| Crystal | Symmetry | Theory | Voigt–Reuss–Hill shear modulus [GPa] | Hill-averaged Young's modulus [GPa] | νH | vL (polycrystal) [km/s] | Polycrystalline transverse sound velocity [km/s] | ΘD (elastic) [K] | experimental value |
|---|---|---|---|---|---|---|---|---|---|
| TiHfCN | No. 31 | PET-MAD-S 1.6 (machine-learned potential) | 141.7 | 350.7 | 0.237 | 6.739 | 3.955 | 577.2 | TiHfCN (alloy, Fm-3m): Poisson's ratio = 0.21 (sound velocity) |